Simulation summary

Task: estimate the r2SCAN result for tetragonal LaYMgAl [P4mm] (constrained to the LaYAgAl lattice) (remark: doubtful).
Answer: average v_F 2.512 10⁵ m/s

Q: What does PBEsol give for monoclinic Pb₂SnZnSe₄ [Pm]?
A: The ΔH_f is -0.41 eV per atom.

Q: What does mTASK give for wolframite-type NiMoO₄ [P2/c] (under 20 GPa pressure)?
A: The magnetic moment is 0.33 μB per atom.

Q: What does PET-OMat-S (machine-learned potential) give for tetragonal TiNbSb [P4/nmm]?
A: The Voigt–Reuss–Hill shear modulus is 68.54 GPa, the VRH Young's modulus is 175.2 GPa, the energy relative to the I4mm phase is 13.03 meV per atom, the polycrystalline Poisson's ratio ν (Hill average) is 0.278, the longitudinal sound velocity v_l (polycrystalline) is 5.380 km/s and the transverse wave speed c_T in a polycrystalline solid is 2.983 km/s.

Task: estimate the SevenNet-l3i5+D3(BJ) (machine-learned potential) result for tetragonal Sr₄Zr₃O₁₀ [I4/mmm] (+3% [100] uniaxial strain).
Answer: ΔE vs. the undeformed cell 10.24 meV per atom and tension-positive uniaxial stress 6.996 GPa

Task: estimate the PBEsol result for monoclinic Pd₅S [C2/m].
Answer: Debye temperature Θ_D from the average sound velocity 284.7 K

Task: estimate the r2SCAN result for monoclinic Ga₅InN₆ [P2/m] (constrained to the Sc₅InN₆ lattice) (remark: doubtful: a control may not isolate what it is meant to, or may not be quite as described).
Answer: average electron effective mass 0.21 m_0

Task: estimate the rev-vdW-DF2 result for rhombohedral VWS₃Se [R3m].
Answer: D(E) averaged from about 0.2 eV below to about 0.2 eV above E_F 0.292 states/eV per atom, DOS spin polarization near E_F -29.17 % and highest spin moment of any atom 0.708 μB

Task: estimate the MS-PBEl result for tetragonal Pd₄Al [I4/m].
Answer: ΔH_f -0.55 eV per atom

Task: estimate the B3PW91 result for monoclinic BaSnSb₂O₈ [C2/m].
Answer: computed minimum direct band gap 3.970 eV

Q: What does r²SCAN+D3(BJ) give for orthorhombic Ag₂HgSiS₂Se₂ [Fmm2]?
A: The average volume per atom is 23.7 Å3/atom.

Task: estimate the mBEEF result for triclinic C₂H₄FNS [P-1] (remark: doubtful: it includes the strain energy of another functional's geometry).
Answer: ΔH_f -0.39 eV per atom

Q: What does PET-OMAD-S (machine-learned potential) give for tetragonal ordered In₀.₄Sc₀.₂Al₀.₄N [I-4m2] (remark: without LO-TO splitting)?
A: The highest phonon wavenumber at q = 0 (without LO–TO splitting) is 709 cm-1.

Task: estimate the HSE06 result for hexagonal Y₃PdNiCuAl₃ [P-6].
Answer: average volume per atom 19.2 Å3/atom

Task: estimate the PET-OMat-S (machine-learned potential) result for CdHfN2 [I41/amd].
Answer: Voigt–Reuss–Hill shear modulus 82.96 GPa, VRH Young's modulus 214.2 GPa, C11 311.9 GPa, C12 163.8 GPa, C13 119.5 GPa and C33 185.7 GPa

Task: estimate the rev-vdW-DF2 result for GaS [R-3m] (-1.2% uniaxial strain along [11-20]).
Answer: average electron effective mass 0.19 m_0

Task: estimate the HSE06 result for rhombohedral Mg₂InSbO₆ [R3] (+2% [0001] uniaxial strain).
Answer: computed bandgap energy 4.00 eV

Q: What does PBEsol give for cubic Cs₂LiRhF₆ [Fm-3m]?
A: The photon energy at which the absorption coefficient reaches 10 μm⁻¹ is 4.991 eV, the R(589 nm) is 8.077 %, the real refractive index (589 nm) is 1.792, the k (589 nm) is 0.044, the real refractive index (193 nm) is 1.998 and the k (193 nm) is 1.730.

Q: What does PET-OMAD-S (machine-learned potential) give for tetragonal Li₄ZrS₄ [I-42m]?
A: The C44 is 3.26 GPa, the polycrystalline Poisson's ratio ν (Hill average) is 0.359, the longitudinal sound velocity v_l (polycrystalline) is 4.093 km/s, the transverse wave speed c_T in a polycrystalline solid is 1.919 km/s and the Debye temperature Θ_D from the average sound velocity is 231.6 K.

Q: What does r²SCANh give for monoclinic InGa₆P₄Sb₃ [Cm] (+1.5% [010] uniaxial strain)?
A: The photon energy at which the absorption coefficient reaches 10 μm⁻¹ is 2.302 eV, the R(589 nm) is 34.92 %, the real refractive index (589 nm) is 3.858, the k (589 nm) is 0.339, the real refractive index (193 nm) is 1.388 and the k (193 nm) is 2.844.

Task: estimate the PBEsol result for tetragonal Zr₃Rh₂Cu [P4/mmm].
Answer: D(E) averaged from about 0.2 eV below to about 0.2 eV above E_F 0.795 states/eV per atom

Q: What does PBEsol give for cubic TaRuFeIn [F-43m] (constrained to the TaRuFeAl lattice)?
A: The magnetic moment is 0.00 μB per atom.

In experiments on CuInSe2 (I-42d), the formation enthalpy is -200 kJ/mol.
Q: What does r2SCAN give for chalcopyrite CuInSe₂?
A: The ΔH_f is -0.56 eV per atom.

In the lab, MnPt3 (Pm-3m) shows a volume of 14.80 Å³/atom (diffraction).
Q: What does BEEF-vdW give for L12 MnPt₃ (parallel spins)?
A: The average volume per atom is 15.5 Å3/atom.

Q: What does HSE06 give for monoclinic La₄SbP₂S [P2/m]?
A: The Debye temperature Θ_D from the average sound velocity is 302.8 K.

Task: estimate the HSE06 result for monoclinic BeCd₃SeTe₃ [Cm].
Answer: a-axis lattice constant 16.17 angstrom, length of lattice vector b 4.392 angstrom, cell length c 7.637 angstrom, ρ_calc 5.564 g cm⁻³, ⟨d_NN⟩ 2.575 angstrom and cell angle beta (conventional cell) 117.2 °

Q: What does SevenNet-l3i5 (machine-learned potential) give for triclinic Al₇N₃Sb₂As₂ [P1]?
A: The ΔH_f is -0.47 eV per atom.

Task: estimate the optB88-vdW result for trigonal SiSb₄Se₇ [P-3m1].
Answer: average volume per atom 27.1 Å3/atom

Q: What does PET-MAD-S 1.6 (machine-learned potential) give for In2BAs3 [I4/mmm]?
A: The ΔH_f is 0.44 eV per atom.

Task: estimate the HSE06 result for Mo2Re2S3Te5 [P3m1] (at 2 GPa).
Answer: computed bandgap energy 0.00 eV

Q: What does MACE-MPA-0 (machine-learned potential) give for monoclinic PdAu₂ [C2/m]?
A: The average volume per atom is 17.1 Å3/atom.

Q: What does r²SCAN+rVV10 give for rhombohedral MgAlInSiO₆ [R3]?
A: The average electron effective mass is 0.38 m_0.